Calculations on SnP2 (Pa-3) with DFT-HSE06 yield a calculated bandgap energy of 0.00 eV.
With TM, we obtain for CdZn4S2Se3 (Imm2) a calculated bandgap energy of 1.35 eV.
Calculations on MgHg2S3 (Cm) (ordered variant in Cm) with DFT-HSE06 yield a calculated bandgap energy of 1.43 eV.
With TASK, we obtain for Ga2PAs (Cm) a calculated bandgap energy of 2.20 eV. Experiment gives Ga2PAs (alloy, F-43m) a band gap of 2.0 eV (300 K).
Calculations on KBiCl6 (R-3m) with HSEsol yield a calculated bandgap energy of 1.73 eV.
Calculations on Y2Co4Si3P (P4mm) with DFT-r2SCAN yield a calculated bandgap energy of 0.00 eV.
With r2SCAN+rVV10, we obtain for PbGeAs2 (I-42d) (remark: doubtful: the gap is so narrow that the bands may be crossed or inverted) a calculated bandgap energy of 0.02 eV.
With PBEsol+DMFT, we obtain for Ni3AuSn2 (P6/mmm) (P6/mmm order with 67% unlike pairs) a calculated bandgap energy of 0.00 eV.